1. MoRuCo in P21/m, No. 11: DFT-PBEsol (remark: without LO-TO splitting) highest optical phonon frequency at Γ 252 cm⁻¹
2. AgCd2AlTe4 in I-42m, No. 121: DFT-PBEsol volume per atom 32.0 Å³ per atom
3. Ti3Ru2Cu in P4/mmm, No. 123, +0.8% uniaxial strain along [001]: PET-MAD-S 1.6 (machine-learned potential) E_strained − E_unstrained 0.359 meV/atom, axial stress under uniaxial loading (tensile positive) 1.035 GPa
4. Te (tellurium) in Pm-3m, No. 221, at 3 GPa: vdW-DF3-opt2 volume per atom 30.6 Å³ per atom [experiment: Te (P3121) at ambient pressure: volume 33.99 Å³/atom (diffraction)]
5. C10H8Br2F2Sb2Pt in P-1, No. 2, +2% biaxial strain in the (100) plane, other dimensions held: r²SCAN+D3(BJ) calculated bandgap 0.38 eV
6. SrScAgTe3 in Cmcm, No. 63: DFT-PBEsol Debye temperature from elastic constants 199.1 K
7. LaIrCoSi2 in I-4m2: SCAN calculated bandgap 0.00 eV
8. GeSi5 in C222, No. 21, +3% biaxial strain in the (001) plane, other dimensions held: SG4 (remark: doubtful: the gap is so narrow that the bands may be inverted) m_e* 0.26 m_0
9. Hf2Mn3Fe in R-3m, No. 166: DFT-PBEsol total magnetic moment per atom 0.54 Bohr magnetons per atom
10. Mn2FeGe3 in Cmmm, No. 65: DFT-HSE06 (remark: doubtful) volume per atom 17.2 Å³ per atom
11. Y2Zn2Cu in C2/m, No. 12: DFT-r2SCAN lowest zone-center optical phonon frequency (negative if imaginary) 69.86 cm⁻¹
12. PtGe2O4 in P21/c: GW (G0W0 from HSE06) calculated bandgap 2.00 eV
13. Hf2ZrTiSi4 in Pm, No. 6: DFT-r2SCAN density of electronic states g(E) within roughly 0.2 eV on either side of the Fermi level 0.242 states/eV per atom
14. C18H8N4O2 in C2/m, No. 12, at 2 GPa: MACE-MPA-0+D3(BJ) (machine-learned potential) volume per atom 9.2 Å³ per atom [experiment: C18H8N4O2 (C2/m) at ambient pressure: volume 10.04 Å³/atom (296 K, diffraction)]
15. La2OSeF2 in R-3m, No. 166, at 12 GPa: DFT-PBEsol volume per atom 16.3 Å³ per atom
16. FeIrZn4 in C2/m, No. 12: DFT-HSE06 formation enthalpy -0.20 eV/atom
17. CaNS3 in R-3: DFT (LDA) (remark: doubtful: it includes the strain energy of another functional's geometry) formation enthalpy -0.78 eV/atom
18. Se (elemental selenium) in C2221, No. 20, -2% uniaxial strain along [010]: GW (G0W0 from r²SCAN) calculated bandgap 1.68 eV [experiment: unstrained Se (hexagonal (grey, metallic), P3121): band gap 1.79 eV (300 K)]
19. CuCdAlSe3 in Cm: evGW0@r²SCAN calculated direct band gap 1.017 eV
20. InAl4As4Sb in R3m, No. 160, +0.5% biaxial strain in the (0001) plane: DFT-HSE06 m_e* 0.11 m_0
21. BiScO3 (bismuth scandium oxide) in R3m, No. 160: LAK formation enthalpy -2.51 eV/atom
22. YTeF in P63/mmc, No. 194, +3.6% uniaxial strain along [11-20], other dimensions held: DFT-HSE06 average nearest-neighbour interatomic distance 2.700 Å, minimum distance from Y to its nearest neighbors 2.362 Å, longest Y bond length in the first coordination shell 3.042 Å
23. Mn4FeRu3Ni4Ga4 in P-43m, No. 215: MACE-MPA-0 (machine-learned potential) volume per atom 12.9 Å³ per atom
24. pyrite-type plumbic oxide, -0.5% biaxial strain in the (001) plane: DFT-r2SCAN E_strained − E_unstrained 0.534 meV/atom, average in-plane stress (σ_xx + σ_yy)/2 (tensile > 0) -1.118 GPa